| Formula | Symmetry | Case | Functional | Remark | Result | expt. |
|---|---|---|---|---|---|---|
| SrPtP | P$\bar{6}$m2, hexagonal | - | r²SCAN+SOC | - | cell volume per atom 21.9 Å^3/atom | - |
| ScInAl$_{2}$N$_{4}$ | C2/m, monoclinic | - | r2SCAN | - | lowest Γ-point phonon frequency excluding acoustic modes (imaginary reported as negative) 169.3 cm⁻¹; direction-averaged lattice contribution to the thermal conductivity at 300 K 12.90 W m⁻¹ K⁻¹; directionally averaged lattice thermal conductivity at 300 K without isotope scattering 12.91 W m⁻¹ K⁻¹ | - |
| Pt$_{3}$O$_{8}$ | R$\bar{3}$, rhombohedral | - | vdW-DF2 | - | calculated band gap 0.00 eV | - |
| La$_{5}$Ga | Cmmm, orthorhombic | - | PBEsol | doubtful: it relaxed to a cell whose proportions differ from the given one's by over 8% | longitudinal sound velocity v$_{l}$ (polycrystalline) 2.672 km s⁻¹; speed of sound (shear waves, polycrystal) 1.543 km s⁻¹; Debye characteristic temperature from elastic data 164.5 K | - |
| WPtAg | P4/nmm, tetragonal | -2.4% biaxial strain in the (001) plane | PBEsol | - | lowest Γ-point phonon frequency excluding acoustic modes (imaginary reported as negative) 47.55 cm⁻¹ | - |
| carbon | Fd$\bar{3}$m, cubic | -2.4% uniaxial strain along [111] | r2SCAN | - | cell volume per atom 5.5 Å^3/atom | unstrained C (Fd-3m): volume 5.67 Å³/atom (313 K, diffraction) |
| Sr2ScAgF8 | I4/mmm | - | MS0 | - | calculated direct band gap 3.580 eV | - |
| LuAg2In | I4/mmm | - | HSE06 | - | calculated band gap 0.00 eV | - |
| NbMo4Pt2Al | P-4m2 | - | HISS | - | cell volume per atom 15.3 Å^3/atom | - |
| K2V2Br5Cl | Amm2 | - | r²SCAN+rVV10 | not the ground state | cell volume per atom 28.4 Å^3/atom | - |
| Zr$_{2}$Ti$_{3}$VC$_{6}$ | P4/mmm, tetragonal | - | PET-MAD-S 1.6 (machine-learned potential) | - | cell volume per atom 11.1 Å^3/atom | - |
| PbCd2SeTe2 | Cm | +1.5% uniaxial strain along [010] | mBJ | - | calculated band gap 2.02 eV | - |
| Mo$_{3}$Al$_{2}$Cu$_{3}$ | P$\bar{4}$m2, tetragonal | - | PBEsol | doubtful: the cell is unstable against strain in DFT | elastic constant C$_{11}$ 169.6 GPa; elastic constant C$_{12}$ 223.5 GPa; elastic constant C$_{13}$ 162.5 GPa; elastic constant C$_{33}$ 229.4 GPa; elastic constant C$_{44}$ 68.67 GPa | - |
| rhenium diboride | R$\bar{3}$m, rhombohedral | - | mBEEF | - | average DOS within approximately ±0.2 eV of the Fermi level 0.299 states/eV per atom | - |
| SiN2 | Pa-3 | +2.4% biaxial strain in the (001) plane | LDA | - | calculated direct band gap 5.462 eV | - |
| HfRuAl$_{2}$ | I$\bar{4}$m2, tetragonal | - | HSE06 | - | calculated band gap 0.47 eV | - |
| NaMgTeI | P3m1, trigonal | - | r2SCAN | - | cell volume per atom 33.7 Å^3/atom | - |
| Ga$_{3}$AlAs$_{2}$Sb$_{2}$ | Pmm2, orthorhombic | - | evGW@r²SCAN | - | calculated direct band gap 1.019 eV | - |
| Si$_{2}$CGe | I$\bar{4}$2d, tetragonal | -2.25% biaxial strain in the (001) plane, other dimensions held | HSE06 | - | calculated direct band gap 1.256 eV | - |
| HfAg2In | P2/m | - | HSE06 | without LO-TO splitting | highest phonon wavenumber at q = 0 (without LO–TO splitting) 166 cm⁻¹ | - |
| ordered Cd$_{0.75}$Zn$_{0.25}$Se | Amm2, orthorhombic | - | WC | - | E$_{form}$ -0.51 eV/atom | - |
| TiSiC$_{2}$ | P6$_{3}$mc, hexagonal | at 5 GPa | GLLB-SC | - | calculated band gap 2.00 eV | - |
| Pd$_{2}$InHf | P4/mmm, tetragonal | - | r2SCAN | - | cell volume per atom 18.1 Å^3/atom | - |
| Pb$_{5}$SnS$_{4}$Se$_{2}$ | P$\bar{3}$m1, trigonal | +2.4% biaxial strain in the (11-20) plane, other dimensions held | r²SCAN+rVV10 | - | calculated direct band gap 0.507 eV | - |